First-principles data

Task: estimate the MACE-MPA-0 (machine-learned potential) result for NbSiAs (P4/nmm) ((001) in-plane biaxial strain of +2%).
Answer: volume per atom 16.9 A^3/atom
Experimentally, unstrained NbSiAs (P4/nmm) has a volume of 16.04 Å³/atom (diffraction).

Q: What does PBEsol give for Be (P6_3/mmc)?
A: The volume per atom is 7.9 A^3/atom.
Experimentally, it has a volume of 8.11 Å³/atom (diffraction).